Calculated properties

With HSE06 hybrid DFT, we obtain for Bi3AsTe3 [P2_1/m] a theoretical smallest direct gap of 0.50 eV.
With HSE06 hybrid DFT, we obtain for YAl3O6 [C2/c] a theoretical smallest direct gap of 6.54 eV.
With HSE06 hybrid DFT, we obtain for BiInTe [P2_1/m] a theoretical smallest direct gap of 0.80 eV.
With HSE06 hybrid DFT, we obtain for Cd3MnS4 [P-43m] a theoretical smallest direct gap of 2.32 eV, a theoretical energy gap including spin-orbit interaction of 2.31 eV, a density of 4.37 g/cm^3 and a decomposition energy ΔE_d (compound minus competing phases) of 9 meV atom⁻¹.
With HSE06 hybrid DFT, we obtain for Ba2Sb2O7 [Imma] a theoretical smallest direct gap of 3.28 eV.
Calculations on Sr4Al6O12S [I-43m] with HSE06 hybrid DFT yield a theoretical smallest direct gap of 4.45 eV.
Calculations on Tl2Pt2O7 [Fd-3m] with HSE06 hybrid DFT yield a theoretical smallest direct gap of 1.93 eV.
With HSE06 hybrid DFT, we obtain for Ba4BiSbO [I4mm] a theoretical smallest direct gap of 1.12 eV.
With HSE06 hybrid DFT, we obtain for KBaP [F-43m] a theoretical smallest direct gap of 2.01 eV.
Calculations on Sr2Cu3O5 [Cmmm] with r2SCAN meta-GGA yield a theoretical smallest direct gap of 0.98 eV.
With HSE06 hybrid DFT, we obtain for rhombohedral YOF a theoretical smallest direct gap of 6.64 eV and a theoretical energy gap including spin-orbit interaction of 6.64 eV. Measurements on it find a band gap of 7.2 eV (powder).
Calculations on V2Si4O11 [P-1] with HSE06 hybrid DFT yield a theoretical smallest direct gap of 3.26 eV, a density of 3.25 g/cm^3 and a decomposition energy ΔE_d (compound minus competing phases) of 106 meV atom⁻¹.
Calculations on PdCr2O6 [Pnnm] with r2SCAN+U yield a theoretical smallest direct gap of 0.80 eV.
Calculations on Ba5Bi2O2 [P4/mmm] with r2SCAN+rVV10 yield a theoretical smallest direct gap of 0.48 eV.
Calculations on Li2Sn(OH)6 [P21/c] with HSE06 hybrid DFT yield a theoretical smallest direct gap of 5.92 eV.
With HSE06 hybrid DFT, we obtain for wurtz-stannite Cu2MgSiSe4 a theoretical smallest direct gap of 2.10 eV and a theoretical energy gap including spin-orbit interaction of 2.07 eV.